Computed values

Crystal & Symmetry & Functional & Formation energy [eV/atom] & lab value \\
\hline
AgSbCl4 & P2/c & r²SCAN+rVV10 & -0.9 & - \\
K2HfO3 & P63/mcm & DFT (r2SCAN) & -2.7 & - \\
Ga$_{7}$Te$_{10}$ & R32, no. 155 & r²SCAN+rVV10 & -0.4 & formation enthalpy = -958 kJ/mol (relying on a tabulated enthalpy of Ga₂Te₃, at 298 K, by the electromotive force method) \\
NTi$_{3}$Zn & Pm$\bar{3}$m, no. 221 & DFT (r2SCAN) & -1.0 & - \\
BaGe$_{3}$Na$_{3}$ & P6$_{3}$/m, no. 176 & DFT (r2SCAN) & -0.4 & - \\
CuO$_{6}$V$_{2}$ & P$\bar{1}$, no. 2 & hybrid DFT (HSE06) & -2.0 & - \\
Na$_{4}$O$_{4}$Sn & P$\bar{1}$, no. 2 & PBE0 & -1.6 & - \\
AgGe$_{2}$Sr & Cmcm, no. 63 & DFT (r2SCAN) & -0.4 & - \\